First-principles data

CaAl₃NOF₁₂ (R3m)
functional: r²SCAN+rVV10
shear modulus of elasticity: 33 GPa
Young's modulus E: 80 GPa

Nb₂Tc₂C₃ (C2/m), (001) face
functional: GGA-PBEsol
E_vac − EF: 4.42 eV

YSbO₄ (P2/c)
functional: r²SCAN
mean atomic volume: 12.6 Å^3/atom

AlSiCN (Pmn2₁)
functional: r²SCAN
formation energy: -0.94 eV atom⁻¹

Sr₂ZrTi(BO₃)₄ (R-3)
functional: DD-RSH-CAM with spin-orbit coupling
calculated energy band gap: 6.82 eV

copper divanadate (P2₁/c)
functional: r²SCAN+U
mean atomic volume: 11.8 Å^3/atom
expt.: Cu2V2O7 (Fdd2): volume 12.67 Å³/atom (diffraction)

K₄PdAu₅ (C2/m)
functional: r²SCAN
shear modulus of elasticity: 17 GPa
Young's modulus E: 44 GPa

rhombohedral tetraaluminium tricarbide (R-3m)
functional: a thermal average over PBEsol's bands (fitted to HSE06's)
remark: not converged
m*_cond (electrons, HSE06 bands): 0.549 m0

Zr₆Ti₂Re (C2/m), (11-3) face
functional: r²SCAN
γ_surf: 1.84 J m⁻²

BiScO4 (P2/c), (110) surface
functional: r²SCAN
γ_surf: 1.03 J m⁻²

Li₂PtSb (F-43m), (331) face
functional: r²SCAN
γ_surf: 0.73 J m⁻²

lead manganite (R3m)
functional: r²SCAN+U
formation energy: -1.52 eV atom⁻¹

HfZrO4 (I-4m2), temperature: 300
functional: r²SCAN
largest principal value of the r2SCAN BTE lattice thermal conductivity tensor at 300 K: 13.75 W/(m·K)
r2SCAN-BTE orientationally averaged lattice thermal conductivity at 300 K in the isotopically pure limit: 10.76 W/(m·K)
four-phonon scattering fraction for heat-carrying modes at 300 K from the Boltzmann transport equation with r2SCAN: 10.8 %
phonon mean free path at 50% cumulative lattice thermal conductivity at 300 K (BTE, r2SCAN): 35.1 nm
lattice contribution to the thermal conductivity along a at 300 K (Boltzmann transport, r2SCAN functional): 13.75 W/(m·K)
b-axis κl at T = 300 K obtained by solving the BTE with the r²SCAN functional: 13.75 W/(m·K)

corundum-type Mg4Ta2O9 (P-3c1)
functional: HSE
formation energy: -2.93 eV atom⁻¹

Ti3AlO (Pm-3m)
functional: r²SCAN
remark: the magnetic order is undecided
net magnetization: 0.28 μ_B/atom

Hf2B2N (R-3m)
functional: the Boltzmann equation for a metal (on r²SCAN's electron-phonon coupling, with PBEsol's spin-orbit correction)
conduction-electron mean free path at 300 K calculated with r2SCAN plus any correction for spin-orbit interaction: 17.1 nm
phonon-limited electrical resistivity at 300 K: 12.94 μΩ-cm
300 K resistivity of 8-nm-wide square nanowires from r2SCAN, corrected for spin-orbit interaction where applicable: 31.2 μΩ-cm
electron Drude lifetime τD at T = 300 K from r2SCAN, with spin–orbit correction if any: 18.3 fs
ρ_max/ρ_min over directions (r2SCAN, SOC-corrected where applicable): 2.15
r2SCAN electron-phonon resistivity at 300 K in the lowest-resistivity direction, including any SOC correction: 10.64 μΩ-cm

NaSr₂Ge₂ (P4/mbm)
functional: r²SCAN, from the Fermi surface
mean plasma frequency: 2.78 eV

CsRbHfO₃ (P2₁/m)
functional: r²SCAN
electronic dielectric permittivity εel (r2SCAN meta-GGA): 3.12

Tl5SrTiVS8 (P21)
functional: r²SCAN+rVV10
B0: 22 GPa

B2P2O7F2 (P1)
functional: r²SCAN
B0: 34 GPa

YAgMgTe₃ (R3m), temperature: 600, bands: hse06, carriers: electrons, doping: 19
functional: perturbation theory (r²SCAN)
optical dielectric constant (AMSET input): 7.2

CdTe₂ (Pbca), temperature: 600, bands: hse06, carriers: electrons, doping: 19
functional: strained cells' levels (r²SCAN, without spin-orbit coupling)
deformation potential constant E1 for electrons: 1.9 eV

DySi₃O (P-3m1)
functional: r²SCAN+rVV10
formation energy: -1.45 eV atom⁻¹

SmNiBN (P4/nmm)
functional: r²SCAN
mean atomic volume: 12.0 Å^3/atom